Computed values

According to RPBE//r2SCAN+rVV10, the reaction Hf-O-H* + AlMe3 → Hf-O-AlMe2* + CH4 (next cycle's ligand exchange; following O-H* + HfCl4 → O-HfCl3* + HCl and then O-HfCl3* + H2O → O-HfCl2(OH)* + HCl and then O-HfCl2(OH)* + H2O → O-HfCl(OH)2* + HCl and then O-HfCl(OH)2* + H2O → O-Hf(OH)3* + HCl; the grafted Hf is bonded to one O and one OH of the surface) on α-cristobalite SiO2(101) surface with a single-silanol density of 4.9 nm⁻² (1.63 nm² cell) (remark: not checked against measurements) has an E_ads before reaction (negative = bound) of -0.48 eV, an overall reaction energy, from separated reactants to separated products of -1.58 eV, an energy of the separated products relative to the separated reactants, at the best site found of -1.93 eV, a reaction energy ΔE, separated reactants → adsorbed products (before desorption) of -1.46 eV and a desorption energy of the gaseous product of -0.12 eV.
At the detailed balance with unit sticking on optB88-vdW//rev-vdW-DF2 level, HF on Si-terminated tetragonal WSi2(112) (remark: the same calculation in rev-vdW-DF2 missed its lab check on binding energies) shows a log₁₀ of the desorption rate coefficient in s⁻¹ at 200 °C of 11.3, a log₁₀ of the desorption rate coefficient in s⁻¹ at 300 °C of 11.7 and a log₁₀ of the desorption rate coefficient in s⁻¹ at 400 °C of 11.9.
According to r2SCAN+rVV10, the band of the symmetric N-H stretch of weakly hydrogen-bonded NH2 bonded to Si (3 modes per cell) at the reacting site before the step N-H* + Hf(OMe)4 → N-Hf(OMe)3* + MeOH on β-Si3N4(0001) with 6.0 NH2 and 6.0 NH per nm² (1.5 nm² cell) (remark: not checked against measurements) has an IR intensity per cell with the field normal to the surface of 0.0 km/mol.
At the transition-state theory on rev-vdW-DF2//r2SCAN+rVV10 level, the reaction [C4H9O3P]H* + HfCp2Me2 → [C4H9O3P]Hf(C5H5)2Me* + CH4 (HfCp2Me2 = bis(cyclopentadienyl)dimethylhafnium) at a full inhibitor layer of butylphosphonic acid (bound by BuPO3H2 → PC4H10O3* + ½ H2; 5.4 per nm²), less one molecule per cell, on clean (110) surface of tungsten (1.48 nm² cell, gas at 10 Pa) (remark: not checked against measurements; the reference layer relaxed to a lower form; with estimated vibrations) shows a log10 of the backward rate constant (s⁻¹) at 250 °C of 9.4 and a log10 of the reactive sticking coefficient at 250 °C of -22.7.
At the DFT-PBEsol level, a single Ir adatom at a close-packed step on Ir(100) (remark: the same calculation in r2SCAN+rVV10 missed its lab check on metal adatoms) shows an adsorption energy at the base of the step, with respect to an isolated atom (negative means binding) of -7.922 eV.
According to DFT-r2SCAN, Ta5Sb4 [#87] has a unit-cell parameter a of 10.306 Å and a lattice constant c of 3.573 Å. Experimentally, it has a = 10.236, c = 3.542 Å (293 K, diffraction).
According to DFT-PBEsol, a Ta interstitial (Ta_i) in diamond cubic Si [#227] (in the lowest form on its migration path) (remark: the same calculation in r2SCAN missed its lab check) has a defect relaxation volume for q = 0 of 4.6 Å^3.
At the HSE06 ΔSCF on r2SCAN+rVV10 geometries level, a surface O atom (bonded to 3 Hf, and to Mo of the adsorbate; 1.0 Å below the adsorbate-free surface's top heavy atom) beside the adsorbed product of the step O-H* + MoCl5 → O-MoCl4* + HCl on surface-hydroxylated m-HfO2(-111) (2.3 OH_t and 2.3 OH_br per nm²) (coverage 0.76 per nm²) (remark: its lab check passed, but had no case like this; the product may have lower forms) shows an O 1s binding energy (referenced to the vacuum level of the adsorbate-free surface, calibrated to one measured line) of 535.65 eV and an oxygen 1s core-electron binding energy shift (ΔCEBE) from the same level in the substrate of 0.46 eV.
According to ωB97X-D3(BJ), gaseous BMe(OH)⁺ (singlet, cation of: hydroxo(methyl)boron) has a r(B-C) of 1.498 Å, a r(B-O) of 1.239 Å and a θ(C–B–O) of 176 degrees.
According to RPBE//rev-vdW-DF2, Br atom transfer from adsorbed SiBrI2 to the Si-terminated TaSi2(10-12) surface, leaving SiI2* has a reaction barrier measured from the adsorbed reactant of 0.28 eV.
At the DFT-PBEsol level, the band of the Al-F stretch of F bonded to Al (one mode per cell) on AlN(10-10), with one F on each top Al and one H on each top N (0.9 nm² cell) (remark: not checked against measurements; rough, from few k-points) shows an in-plane IR intensity per cell (x + y) of 160 km/mol.
According to TASK on r2SCAN geometries, heavily phosphorus-doped 3C-SiC (F-43m, doping concentration 3.0×10²¹ cm⁻³, 6.25% C-site substitution) (periodic array of neutral dopants, at the undoped r2SCAN lattice, no spin-orbit coupling) (remark: not checked against measurements) has a ΔE_VBM (doped minus undoped, host cores aligned) of 0.019 eV, a valence-band-edge spectral weight after doping of 94 %, a projection of the VBM state onto P of 9.9 %, a dopant-induced CB edge shift (host-core reference) of -0.266 eV, a Bloch spectral weight of the CB edge of 99 % and a P character at the bottom of the conduction band of 5.6 %.
At the transition-state theory on HSE06-D3(BJ)//r2SCAN+rVV10 level, the reaction EtOH → OEt* + H* (by O-H scission; EtOH = ethanol) on amorphous TiO2 film surface with an areal OH density of 4.1/nm² (1.46 nm² cell, gas at 10 Pa) (remark: r2SCAN+rVV10 missed its lab check on sticking probabilities; one patch of a glass that a learned potential made; the saddle may be that of another motion; with estimated vibrations) shows a common logarithm of the forward reaction rate coefficient (per second, from the adsorbed state) at 250 °C of 7.6.
According to RPBE//rev-vdW-DF2, metal–ligand bond scission on Rh(111) (Rh(cyclo[CCHCHCHCH])(cod)* → Rh(cod)* + cyclo[CCHCHCHCH]*) (cod: 1,5-cyclooctadiene) (remark: this method puts whole depositions too far uphill) has a reaction energy with each species adsorbed separately of 0.36 eV.
At the B3LYP-D4/C-PCM with no outer waters level, [Co(H2PO4)2(H2O)4](aq) (octahedral, quartet, ligand bound by 2 phosphoryl O, protonated at phosphoryl O ×4; ligand, in any protonation state: phosphate) shows an O–H distance for the bond involving the most positive hydrogen atom of 0.973 Å, a zero-point energy of 465.7 kJ/mol and a cobalt coordination number (CN) of 6.
At the ωB97M-V//ωB97X-D3(BJ) level, gaseous Ir(PF3) (name: (trifluorophosphine)iridium) shows a spin degeneracy of the electronic ground state of 2.